{"formula": "C5H9N2NaO6", "sg": "P-1", "xc": "r2SCAN+rVV10", "volume per atom [Å³ per atom]": 9}
{"formula": "AgNI", "sg": "P2_1/c", "xc": "r2SCAN+rVV10", "volume per atom [Å³ per atom]": 28}
{"formula": "Sr2Pt7Ga12", "sg": "P-6", "xc": "r2SCAN meta-GGA", "volume per atom [Å³ per atom]": 18}
{"formula": "LiRhZnSn", "sg": "F-43m", "xc": "r2SCAN meta-GGA", "volume per atom [Å³ per atom]": 15}
{"formula": "PdZr2S4", "sg": "Fd-3m", "xc": "r2SCAN meta-GGA", "volume per atom [Å³ per atom]": 21}
{"formula": "CdGa2Po4", "sg": "I-4", "xc": "r2SCAN+rVV10", "volume per atom [Å³ per atom]": 35}
{"formula": "Li2Mn3PuS6", "sg": "C2/m", "xc": "r2SCAN meta-GGA", "volume per atom [Å³ per atom]": 18}
{"formula": "LiYbW2O8", "sg": "P2/c", "xc": "r2SCAN meta-GGA", "volume per atom [Å³ per atom]": 12, "lab value": "volume 11.82 Å³/atom (diffraction)"}
{"formula": "SrMnIrGe2", "sg": "I-4m2", "xc": "r2SCAN meta-GGA", "volume per atom [Å³ per atom]": 19}
{"formula": "BaYMn2S5", "sg": "P4/mmm", "xc": "r2SCAN meta-GGA", "volume per atom [Å³ per atom]": 22}
{"formula": "Ca2Cu3Ga5", "sg": "P-4m2", "xc": "r2SCAN meta-GGA", "volume per atom [Å³ per atom]": 18}
{"formula": "TlCoS4", "sg": "P-1", "xc": "r2SCAN+rVV10", "volume per atom [Å³ per atom]": 22}
{"formula": "Y5In2Te2", "sg": "Cmce", "xc": "r2SCAN+rVV10", "volume per atom [Å³ per atom]": 28}
{"formula": "LaAu9Zn3", "sg": "C2/m", "xc": "r2SCAN meta-GGA", "volume per atom [Å³ per atom]": 18}
{"formula": "ordered Ni3Sn0.75Si0.25", "sg": "P4/mmm", "xc": "r2SCAN meta-GGA", "volume per atom [Å³ per atom]": 12}
{"formula": "CsHSeO4", "sg": "P2_1/c", "xc": "r2SCAN meta-GGA", "volume per atom [Å³ per atom]": 18}